1. ordered InP0.8As0.2 [I-4m2], biaxial ε∥ = +1.5%, (001) plane: DFT-PBE volume per atom 27 A^3/atom
2. intermetallic GdRhIn4 [Pmma]: PBE+U largest single-site spin moment (m_max) 6.970 μ_B
3. rock-salt NbC [Fm-3m]: DFT-PBE volume per atom 11 A^3/atom [expt.: volume = 11.16 Å³/atom (diffraction)]
4. GeSi7 [P-4m2]: SevenNet-0 (machine-learned potential) C44 50.01 GPa, Poisson's ratio (Hill) 0.284, Vickers hardness (empirical model) 6.749 GPa, longitudinal sound speed in the polycrystalline material 7.418 km/s, vt (polycrystal) 4.075 km/s, elastic Debye temperature θD 492.1 K
5. SnO [Cmc21]: SevenNet-l3i5 (machine-learned potential) (remark: doubtful: it includes the strain energy of another functional's geometry) formation enthalpy -1.2 eV atom⁻¹ [expt.: SnO (P4/nmm): formation enthalpy = -68.4 kcal/mol (single crystal, 298 K)]
6. CaSn2ZnSe4 [P4mm], at 4 GPa: rev-vdW-DF2 unit-cell edge length a 5.032 Å, lattice constant c 7.426 Å, theoretical density 5.817 g/cm3, mean nearest-neighbor separation 2.720 Å, minimum first-shell distance around Ca 2.959 Å, longest Ca–neighbour distance in the first coordination sphere 2.959 Å
7. indium gallium aluminum nitride (In3GaAl2N6) [P3m1], -0.8% [11-20] uniaxial strain: DFT-PBE volume per atom 13 A^3/atom
8. ordered PbSe0.5Te0.5 [Pm], biaxial ε∥ = +3%, (010) plane: GFN1-xTB (tight binding) strain energy per atom 13.27 meV per atom, mean in-plane stress (negative in compression) 2.107 GPa
9. gallium iron oxide (GaFeO3) [R-3]: DFT (LDA) computed smallest direct gap 0.893 eV [expt.: GaFeO3 (rhombohedral, R3c): band gap = 2.26 eV (film, nanostructure, UV-vis absorption)]
10. InI [Cmcm], at 3 GPa: SevenNet-0 (machine-learned potential) volume per atom 33 A^3/atom [expt.: InI (Cmcm) at ambient pressure: volume = 37.20 Å³/atom (diffraction)]
11. I2 O6 S1 [C2/c], shear strain of +1.5% between the [010] and [100] directions: PBE+D3(BJ) computed smallest direct gap 1.988 eV
12. niobium tungsten silicide (NbWSi4) [C2/m], biaxial ε∥ = -1%, (001) plane: DFT (r2SCAN) longest Si–neighbour distance in the first coordination sphere 2.700 Å, strain along the (001) plane normal 0.651 %
13. TiPBr [P3m1], -1.5% biaxial strain in the (0001) plane: PBE+D3(BJ) (remark: doubtful) static dielectric constant κ 29
14. B1 Be2 F2 O3 Rb1 [R32]: DFT (r2SCAN) volume per atom 12 A^3/atom [expt.: volume = 12.53 Å³/atom (293 K, diffraction)]
15. ordered Mg0.25Zn0.75O [Cm], (100)-plane biaxial strain: -4.5%, cell clamped out of plane: DFT-PBE reciprocal of the direction-averaged inverse hole effective mass 0.772 mₑ, mean in-plane stress (negative in compression) -15.47 GPa
16. scandium gallium hydride (Sc3GaH12) [R-3m]: SevenNet-0 (machine-learned potential) bulk modulus B 19 GPa
17. cadmium ruthenium platinum carbide (Cd6RuPtC2) [P4/mmm]: DFT-PBEsol net spin moment 0.1 μB per atom
18. ordered YGa0.5Al0.5N2 [Imma], Imma ordering, 46% unlike pairs: MACE-MPA-0+D3(BJ) (machine-learned potential) formation enthalpy -1.2 eV atom⁻¹
19. intermetallic MgMnBi [F-43m]: optB86b-vdW volume per atom 23 A^3/atom
20. TiSnS4 [Imma], +5.4% shear strain between [010] and [001]: AM05 strain energy per atom 6.172 meV per atom, shear stress 1.682 GPa
21. WMoSeSTe2 [P3m1], +1.5% biaxial strain in the (0001) plane: HSE06@PBE computed band-gap energy 0.6 eV
22. Rb2Sn2O5 [P4/mmm]: DFT-PBE bulk modulus B 72 GPa
23. Sn3SiGe4 [P3m1]: DFT (r2SCAN) volume per atom 27 A^3/atom
24. ordered Mg0.75Zn0.25O [C2/m], shear strain of +4.5% between the [100] and [010] directions: DFT-PBEsol reciprocal of the direction-averaged inverse hole effective mass 1.226 mₑ, strain energy per atom 5.388 meV per atom, shear stress 4.103 GPa